DFT results

When orthorhombic PdNiGe2 (No. 31) is calculated with PET-OMat-S (machine-learned potential), the shear modulus (Hill average) is 43.25 GPa and the Young's modulus (Hill average) is 116.0 GPa.
When monoclinic ordered YInGa1.5Al0.5N4 (No. 6) is calculated with DFT (LDA), the energy of formation is -0.91 eV/atom.
When a 2D form of monoclinic ordered MoS0.25Se1.75 (No. 8) (1-layer) is calculated with DFT-PBEsol, the computed smallest direct gap is 1.467 eV.
When neutral Li_i in α-cristobalite-like carbon dioxide (24-atom simulation cell) is calculated with DFT-r2SCAN, the largest shift of a host atom is 0.454 Å.
We ran r2SCAN+rVV10 on a 2D form of orthorhombic ordered InBr0.5I0.5 (No. 38) (3-layer slab) (remark: doubtful) and found that its ionization energy is 4.80 eV.
When neutral Va_Fe in rhombohedral FePdSi4 (No. 166) (24-atom supercell, referenced to the pure elements) is calculated with AM05 (remark: doubtful: it includes the strain energy of another functional's geometry), the defect formation energy is 2.09 eV.
We ran DFT-PBE on a (0001)-oriented surface of omega-phase titanium (t_film = 14.9 Å) and found that its surface energy is 1.87 J/m2. When Ti (phase not stated) is measured, the mean surface energy is 1.69 J/m² (at melting point).
We ran DFT (LDA) on tetragonal ordered InAs0.25P0.5Sb0.25 (No. 111) and found that its bulk modulus is 60 GPa.
We ran DFT-HSE06 on the (001) surface of marcasite FeS2 (Pnnm) (5.1 Å film) (remark: doubtful: the k-mesh, or the interpolation on it, may be too coarse) and found that its electron affinity is 5.02 eV.
When F substituting for O (next to 3 Ru) in WRu3O8 (R-3) (12.5% F) is calculated with DFT-PBEsol, the density of states within about 0.4 eV of the Fermi level is 0.563 states/eV per atom.
When neutral Va_Ga (site 1 of 2) in trigonal Ga2AlN3 (No. 156) (24-atom supercell, referenced to the pure elements) is calculated with DFT (LDA) (remark: doubtful: it includes the strain energy of another functional's geometry), the defect formation energy is 7.87 eV.
We ran DFT-PBEsol on Zr_Ti in trigonal HfTiVN3 (No. 164) (dopant: Zr, 25%) and found that its density of states within about 0.4 eV of the Fermi level is 0.512 states/eV per atom.
When the (010) surface of M'-YTaO4 (P2/c) (5.4 Å film) is calculated with DFT (LDA), the electron affinity is 3.24 eV.
When Li_Na in antifluorite sodium oxide (sublattice concentration 1/32) is calculated with DFT-r2SCAN, the substitution energy is -0.43 eV.
When hexagonal Nb4VSe8 (No. 194) is calculated with PET-OMat-S (machine-learned potential), the energy of formation is -0.90 eV/atom.
We ran HSE03 on neutral Va_Ge (site 3 of 7) in trigonal ordered Sn0.125Ge0.875 (No. 156) (32-atom simulation cell) (remark: doubtful: the step to a band edge, which was taken from another method's bands, may not hold here) and found that its computed gap between filled and empty levels is 0.000 eV.
When a (001)-oriented surface of face-centered cubic lanthanum (t_film = 7.7 Å) is calculated with WC+SOC, the work function is 2.85 eV. As measured, La (α, hexagonal, P63/mmc) has a work function of 3.5 eV.
We ran DFT-PBE on Br substituting for Se in a sheet of NbSSe (25% Br) (remark: doubtful) and found that its work function is 5.83 eV.
We ran DFT (LDA) on orthorhombic CoIrSi2 (No. 31) and found that its volume is 12.5 Å³/atom.
When the (0001) surface of C40 TaSi2 (P6422) (4.4 Å film) is calculated with DFT-r2SCAN (remark: doubtful: it includes the strain energy of another functional's geometry), the surface energy is 2.30 J/m2.
When neutral Va_Hf in orthorhombic SnHfO4 (No. 65) (24-atom simulation cell) is calculated with DFT (LDA), the net spin moment of the cell is 3.923 μB and the largest spin moment on one atom is 0.431 μB.
When neutral Va_W in hexagonal WVSe4 (No. 187) (24-atom simulation cell) is calculated with PBE+D3(BJ), the density of states within about 0.4 eV of the Fermi level is 0.577 states/eV per atom, the spin polarisation near the Fermi level is -6.04 %, the net spin moment of the cell is 3.508 μB and the largest spin moment on one atom is 0.831 μB.
We ran revTPSS on Pb substituting for Li (3-fold site) in Li8SnO6 (R-3) (6.25% Pb) and found that its net spin moment of the cell is 1 μB and its largest spin moment on one atom is 0.276 μB.
We ran DFT-PBEsol on the (110) surface of Fe2CoAu (Pmmm) (4.3 Å film) and found that its mean distance to the nearest neighbour is 2.399 Å, its distance between the film's outermost nuclei is 2.645 Å and its shortest distance between two atoms is 2.316 Å.
When neutral Va_N in hexagonal Ta2NbN3 (No. 174) (36-atom simulation cell) is calculated with DFT-PBE, the density of states within about 0.4 eV of the Fermi level is 0.197 states/eV per atom.
When a 2D form of monoclinic ordered W0.5Mo0.5O3 (No. 6) (2-layer slab) is calculated with rVV10 (remark: doubtful), the electron affinity is 6.99 eV.
We ran DFT-PBEsol on neutral Va_In (4-fold site) in monoclinic InGaO3 (No. 8) (30-atom simulation cell) and found that its mean outward shift of the defect site's first shell of neighbours is 0.055 Å and its largest shift of a host atom is 0.297 Å.
When Sn_Sb in Cu2Sb-type dimanganese antimonide (sublattice concentration 1/8) is calculated with optB88-vdW (remark: not the ground state), the density of states within about 0.4 eV of the Fermi level is 0.890 states/eV per atom, the spin polarisation near the Fermi level is -25.30 %, the net spin moment of the cell is 54.12 μB and the largest spin moment on one atom is 3.655 μB.
We ran DFT-PBEsol on a (001)-oriented film of TiCu (t ≈ 12 Å, outermost Ti atoms replaced with Zr) and found that its net moment is 0.00 μB/atom.
When tetragonal RuIrZnSn (No. 99) is calculated with DFT-PBEsol, the elastic Debye temperature is 347.2 K.
We ran DFT-PBE on Ga_Si (site 2 of 3) in monoclinic ordered Ge1.5Si1.5N4 (No. 6) (sublattice concentration 1/6) and found that its computed widest gap near the Fermi level is 3.161 eV and its computed gap between filled and empty levels is 0.000 eV.
We ran DFT-r2SCAN on the (001) surface of PdSe2 (Pa-3) (9.4 Å film) and found that its work function is 4.99 eV. Experimentally, PdSe2 (puckered pentagonal layered, Pbca) has a work function of 4.88 eV (film, 20 layers, Kelvin probe force microscopy).